First-principles data

MgHfAg₄ (space group Cmmm)
functional: optB88-vdW
mean atomic volume: 18 A^3/atom

AlB3As4 (space group R3m)
functional: GFN1-xTB (tight binding)
mean atomic volume: 15 A^3/atom

ZrS (zirconium monosulfide) (space group P4/nmm)
functional: rev-vdW-DF2
mean atomic volume: 18 A^3/atom
experiment: volume 19.88 Å³/atom (diffraction)

antifluorite magnesium silicide, +3% biaxial strain in the (110) plane
functional: rSCAN
mean atomic volume: 22 A^3/atom
experiment: unstrained Mg2Si (Fm-3m): volume 21.34 Å³/atom (diffraction)

Sr₂PdZn (space group R3m)
functional: PET-OMat-S (machine-learned potential)
mean atomic volume: 36 A^3/atom

ZnTiN₂ (zinc titanium nitride) (space group I4̄2d)
functional: PET-OMat-S (machine-learned potential)
mean atomic volume: 12 A^3/atom

Sc₃MoRu₄ (space group P4/mmm)
functional: HSE06
mean atomic volume: 16 A^3/atom

BaCdCu₂Zn (space group F222)
functional: r2SCAN
mean atomic volume: 22 A^3/atom

ScCu₂YO₄ (space group P3̄m1)
functional: r2SCAN
mean atomic volume: 14 A^3/atom

CaGe (space group Cmcm)
functional: optB88-vdW
mean atomic volume: 25 A^3/atom

SC16 gallium(III) arsenide, +0.75% biaxial strain in the (111) plane
functional: GFN1-xTB (tight binding)
mean atomic volume: 22 A^3/atom
experiment: unstrained GaAs (F-43m): volume 22.59 Å³/atom (diffraction)

Nb2MnRu (space group Fm-3m)
functional: PBEsol
mean atomic volume: 15 A^3/atom

Mg₂AgPtSb₂ (space group P4̄m2)
functional: r2SCAN
mean atomic volume: 22 A^3/atom

NaLaTi₂O₆ (sodium lanthanum titanate) (space group R3)
functional: HSE06
mean atomic volume: 11 A^3/atom

VIr3 (space group Pm-3m)
functional: HSE12
mean atomic volume: 14 A^3/atom
experiment: volume 13.83 Å³/atom (diffraction)

K₂Ba₂AsP (space group P4̄m2)
functional: r2SCAN+D3(BJ)
mean atomic volume: 38 A^3/atom

HgZn₄STe₄ (space group R3m), +0.5% uniaxial strain along [1-100]
functional: r2SCAN
mean atomic volume: 28 A^3/atom

cubic lanthanum orthoferrite (space group Pm3̄m)
functional: r2SCAN
mean atomic volume: 12 A^3/atom
experiment: LaFeO3 (Pnma): volume 12.11 Å³/atom (diffraction)

CdPb2SSe2 (space group Cmc21)
functional: PET-MAD-S 1.6 (machine-learned potential)
mean atomic volume: 28 A^3/atom

SrLi2O2 (space group I41/amd)
functional: rigid-ion Morse (force field)
mean atomic volume: 14 A^3/atom

Li₂BeSi (space group F4̄3m)
functional: PET-OMat-S (machine-learned potential)
mean atomic volume: 12 A^3/atom

Sc₂O₂Te (space group P3̄m1)
functional: MACE-MPA-0 (machine-learned potential)
mean atomic volume: 16 A^3/atom

SrCdAl₄ (space group Cmmm)
functional: PBEsol
mean atomic volume: 22 A^3/atom

IrAlCu₂ (space group P4mm)
functional: PET-OMat-S (machine-learned potential)
mean atomic volume: 13 A^3/atom

ordered Hf₀.₅Ti₀.₅B₂ (space group Pmmm)
functional: HSE06
mean atomic volume: 9 A^3/atom

BaAg₂Se₂ (space group I4/mmm)
functional: r2SCAN-L
mean atomic volume: 25 A^3/atom

Hf₂CoPtGe₂ (space group P3m1)
functional: r2SCAN-L
mean atomic volume: 17 A^3/atom

GaBP₂ (space group P3m1)
functional: revTPSS
mean atomic volume: 16 A^3/atom

LaScPt₂Zn (space group I4̄m2)
functional: BEEF-vdW
mean atomic volume: 22 A^3/atom

Ag₂CuSi (space group P4/mmm)
functional: vdW-DF3-opt1
mean atomic volume: 15 A^3/atom

MgZr₃C (space group Pm3̄m)
functional: TM
mean atomic volume: 19 A^3/atom

CdMg3Se4 (space group Pmm2)
functional: PBEsol+D3(BJ)
mean atomic volume: 26 A^3/atom